Compound; Symmetry; Case; Functional; Remark; Result; measured
MgCu2O3; Pmmn; +1% uniaxial strain along [100], other dimensions held; DFT (r2SCAN); -; theoretical band gap 0.0 eV; unstrained MgCu2O3 (Pmmn): band gap = 1.0 eV
cesium tetrafluoromanganate(II) (Cs2MnF4); I4/mmm, tetragonal; -; DFT (PBEsol); -; magnetic moment 0.0 μB per atom; -
Mo7Ta; P4/mmm, tetragonal; -; EAM (force field); -; volume 16 Å³ per atom; -
IrCo2TiSi5; P3m1, trigonal; -; PET-OMat-S (machine-learned potential); without LO-TO splitting; highest zone-center phonon 343 cm⁻¹; -
In11Ti5; P4mm, tetragonal; -; DFT (PBEsol); -; formation energy -0.1 eV per atom; -
PbSnAs2; R3m, rhombohedral; -; hybrid DFT (HSE06); doubtful: it includes the strain energy of another functional's geometry; formation energy 0.1 eV per atom; -
P4SO6; P2_1/c, monoclinic; at p = 1 GPa; rVV10; -; electron effective mass 1.39 electron masses; -
Ir6MnTi; P-6m2, hexagonal; -; rev-vdW-DF2+SOC; -; magnetic moment 0.2 μB per atom; -